First-principles data

[r²SCAN+rVV10] orthorhombic TlMg10As [Amm2, no. 38], cell parameters taken from Mg10AlAs: DOS near E_F (about ±0.4 eV) = 0.356 states/eV per atom
[PBEsol] monoclinic Cr2Hg4As3I3 [Pm, no. 6], ε_biax = -1.5% in the (100) plane: DOS near E_F (about ±0.4 eV) = 0.249 states/eV per atom, spin polarization around the Fermi energy = 71.52 %, max. atomic spin moment m_s = 3.777 μ_B, elastic strain energy = 1.598 meV per atom, direction-averaged in-plane stress σ_ip (positive for tension) = -0.481 GPa
[PBE] tetragonal InMnNi2 [P4/mmm, no. 123]: DOS near E_F (about ±0.4 eV) = 0.704 states/eV per atom, spin polarization around the Fermi energy = -20.92 %, max. atomic spin moment m_s = 3.501 μ_B; vs observed: InMnNi2 (Fm-3m): ordered moment 3.7 μB (for Mn, 15 K, XMCD)
[PBE] monoclinic ZrHf2CN2 [C2, no. 5], ε_biax = -1.2% in the (001) plane: DOS near E_F (about ±0.4 eV) = 0.262 states/eV per atom, elastic strain energy = 5.790 meV per atom, direction-averaged in-plane stress σ_ip (positive for tension) = -6.284 GPa
[r²SCAN+rVV10] hexagonal MoW2TaS8 [P-6m2, no. 187], ε_biax = -1% in the (0001) plane: DOS near E_F (about ±0.4 eV) = 0.167 states/eV per atom
[PW91] trigonal V5HfCN5 [P3m1, no. 156], ε_biax = -3.6% in the (0001) plane: DOS near E_F (about ±0.4 eV) = 0.534 states/eV per atom
[PBE] monoclinic WGeSi [Pm, no. 6], +2% biaxial strain in (001), no Poisson relaxation: DOS near E_F (about ±0.4 eV) = 0.232 states/eV per atom, elastic strain energy = 16.94 meV per atom, direction-averaged in-plane stress σ_ip (positive for tension) = 8.991 GPa
[PBEsol] cubic Ga4Fe [Im-3m, no. 229] (remark: doubtful): DOS near E_F (about ±0.4 eV) = 0.751 states/eV per atom, VRH shear modulus G = 57.08 GPa, Hill-averaged Young's modulus = 145.7 GPa, single-crystal elastic constant C11 = 180.8 GPa, single-crystal elastic constant C12 = 72.28 GPa, single-crystal elastic constant C44 = 59.05 GPa
[WC] tetragonal MoZrSr3O7 [I4mm, no. 107]: DOS near E_F (about ±0.4 eV) = 0.250 states/eV per atom, spin polarization around the Fermi energy = 6.84 %
[PBEsol] CrFeRh2 [Pmmm] (remark: doubtful): DOS near E_F (about ±0.4 eV) = 1.061 states/eV per atom, spin polarization around the Fermi energy = -12.11 %, max. atomic spin moment m_s = 2.551 μ_B
[r²SCAN+rVV10] Cl [Fmmm], at 2 GPa: DOS near E_F (about ±0.4 eV) = 0.417 states/eV per atom
[r²SCAN+rVV10] tetragonal Pt3Co2Si10 [I4/mmm, no. 139]: DOS near E_F (about ±0.4 eV) = 0.173 states/eV per atom
[PBE] orthorhombic lanthanum cuprate (La2CuO4) [Cmce, no. 64]: DOS near E_F (about ±0.4 eV) = 0.157 states/eV per atom
[r²SCAN+D3(BJ)] TiRu3O8 [P2/m], -3% biaxial strain in the (001) plane, other dimensions held: DOS near E_F (about ±0.4 eV) = 0.537 states/eV per atom
[PBEsol] Si2CGe [Cm], +2.4% uniaxial strain along [100], other dimensions held: DOS near E_F (about ±0.4 eV) = 0.179 states/eV per atom, uniaxial stress σ (positive in tension) = 5.247 GPa
[PBE+D3(BJ)] orthorhombic W3NbS8 [Pmm2, no. 25], ε_biax = +1% in the (010) plane (remark: doubtful): DOS near E_F (about ±0.4 eV) = 0.227 states/eV per atom
[RPBE] hexagonal NbTaC2 [P-6, no. 174]: DOS near E_F (about ±0.4 eV) = 0.528 states/eV per atom
[PBE+D3(BJ)] monoclinic VHf3S8 [P2/m, no. 10]: DOS near E_F (about ±0.4 eV) = 0.291 states/eV per atom, spin polarization around the Fermi energy = 76.40 %, max. atomic spin moment m_s = 1.054 μ_B
[r²SCAN] Nb4CP3 [P3m1]: DOS near E_F (about ±0.4 eV) = 0.467 states/eV per atom
[r²SCAN] TiNb5CN5 [P3m1], at 8 GPa: DOS near E_F (about ±0.4 eV) = 0.410 states/eV per atom
[PBEsol] Mo4GaSe8 [F-43m], +1.6% biaxial strain in the (001) plane (remark: doubtful): DOS near E_F (about ±0.4 eV) = 0.376 states/eV per atom
[PBE] TiCoSi [Pnma], -3% uniaxial strain along [010] (remark: doubtful: the average over energy may be far from the value at the Fermi level itself, and can even change the other way): DOS near E_F (about ±0.4 eV) = 0.798 states/eV per atom
[PBE] orthorhombic Ni3CoSi8 [Cmmm, no. 65], uniaxially strained by +4.5% along [010], zero transverse strain: DOS near E_F (about ±0.4 eV) = 0.228 states/eV per atom
[PBE+U] InCuO [Pma2]: DOS near E_F (about ±0.4 eV) = 0.152 states/eV per atom
[PBE] trigonal Nb3TaSi2C6 [P3m1, no. 156]: DOS near E_F (about ±0.4 eV) = 0.382 states/eV per atom
[r²SCAN] hexagonal manganese diboride (MnB2) [P6/mmm, no. 191], ε_biax = +1.6% in the (0001) plane: DOS near E_F (about ±0.4 eV) = 0.137 states/eV per atom, max. atomic spin moment m_s = 2.849 μ_B; vs observed: unstrained MnB2 (P6/mmm): ordered moment 2.6 μB (powder, for Mn, neutron diffraction)
[rSCAN] monoclinic VHf2C3 [P2/m, no. 10]: DOS near E_F (about ±0.4 eV) = 0.320 states/eV per atom
[PBEsol] orthorhombic In7Au4Sb [Amm2, no. 38], under uniaxial strain of -1.5% in the [010] direction (remark: doubtful): DOS near E_F (about ±0.4 eV) = 0.323 states/eV per atom
[PBE] Cu3S2Se [P3m1]: DOS near E_F (about ±0.4 eV) = 0.795 states/eV per atom
[r²SCAN] tetragonal FeSr2O3Cl [P4/nmm, no. 129], ferromagnetic (remark: doubtful): DOS near E_F (about ±0.4 eV) = 0.112 states/eV per atom, spin polarization around the Fermi energy = -42.76 %
[PBE] tetragonal Zr2Pb3Te7 [I4/mmm, no. 139]: DOS near E_F (about ±0.4 eV) = 0.401 states/eV per atom
[r²SCAN+rVV10] monoclinic PtCoRu2Si8 [P2/m, no. 10]: DOS near E_F (about ±0.4 eV) = 0.382 states/eV per atom